First-principles data

SevenNet-l3i5 (machine-learned potential) predicts that AlGa3O6 [Cm] has a volume of 11 Å3/atom.
PET-OMat-S (machine-learned potential) gives GaIn4PAs4 [R3m] (under uniaxial strain of -2.4% in the [0001] direction) a ΔE vs. the undeformed cell of 4.479 meV per atom and a uniaxial stress (tension positive) of -2.161 GPa.
PBEsol gives AlB2-type TiB2 [P6/mmm] (+1.12% shear strain between [0001] and [1-100]) (remark: without LO-TO splitting) a maximum zone-center phonon frequency (no LO-TO splitting) of 899 1/cm.
rev-vdW-DF2 predicts that CdGe2I6 [P-3m1] has an E_form of -0.7 eV/atom.
PBE+D3(BJ) gives In2Sb2SeTe5 [Pm] a volume of 30 Å3/atom.
r2SCAN+D3(BJ)-ATM gives In3B5N8 [P3m1] an E_form of 0.1 eV/atom.
PBEsol predicts that Ni5Pt2Fe [P4/mmm] has an E_form of -0.1 eV/atom.
MACE-MPA-0 (machine-learned potential) gives CaGe2SiS5 [Cm] a frequency of the lowest Γ-point optical mode (negative values denote imaginary frequencies) of -319.7 1/cm.
PBE predicts that NiMoP2 [P63/mmc] (+2.4% uniaxial strain along [0001]) has an average DOS within approximately ±0.2 eV of the Fermi level of 0.310 states/eV per atom, a ΔE vs. the undeformed cell of 5.855 meV per atom and a uniaxial stress (tension positive) of 5.485 GPa.
PBE gives hafnium germanate (HfGeO4) [Cmmm] (under uniaxial strain of +1.5% in the [010] direction) a volume of 11 Å3/atom. Measurements on unstrained HfGeO4 (I41/a) find a volume of 10.34 Å³/atom (diffraction).
revPBE gives ZB indium arsenide (shear strain of +3.6% between the [001] and [110] directions) a ΔE vs. the undeformed cell of 3.825 meV per atom and a shear stress σ_s of 1.143 GPa.
PET-OMAD-S (machine-learned potential) predicts that MoAlN2 [P3m1] has a frequency of the lowest Γ-point optical mode (negative values denote imaginary frequencies) of 178.2 1/cm.
r2SCAN predicts that BaMgF2Br2 [Cm] (remark: doubtful) has a hole effective mass (harmonic mean over directions) of 1.226 mₑ.
PBE predicts that Ti2ScKO6 [Amm2] has a volume of 12 Å3/atom.
PET-OMat-S (machine-learned potential) predicts that SnSi2Ge3 [I-4m2] has an incompressibility of 60 GPa.
LDA gives wurtzite InSb [P63mc] (+1.5% uniaxial strain along [1-100]) a ΔE vs. the undeformed cell of 1.342 meV per atom and a uniaxial stress (tension positive) of 0.884 GPa.
rev-vdW-DF2 gives ScGe2SbTe5 [P3m1] a conduction-band effective mass of 0.25 mₑ.
LDA predicts that Ta2SbVO10 [Pm] (at a pressure of 5 GPa) has a first-shell O bond distance (max.) of 2.154 Å and a change in cell volume of -2.407 %.
HSEsol gives PbIn2ZnO6 [P-6m2] a calculated E_gap of 0.0 eV.
PBE predicts that HfVS4 [P-4m2] has a net magnetic moment μ of 0.2 Bohr magnetons per atom.
PBE gives BaCaZr2O6 [Pmm2] an E_form of -3.3 eV/atom.
GFN1-xTB (tight binding) gives cooperite (platinum(II) sulfide) (-3% isotropic strain within the (100) plane) a volume of 18 Å3/atom. Experimentally, unstrained PtS (P42/mmc) has a volume of 18.36 Å³/atom (diffraction).
PBE+U gives Ca3BiCoO6 [R-3c] a net magnetic moment μ of 0.0 Bohr magnetons per atom.
TASK predicts that GaAlN2 [P3m1] (under uniaxial strain of -1.5% in the [1-100] direction) has a hole effective mass (harmonic mean over directions) of 0.610 mₑ.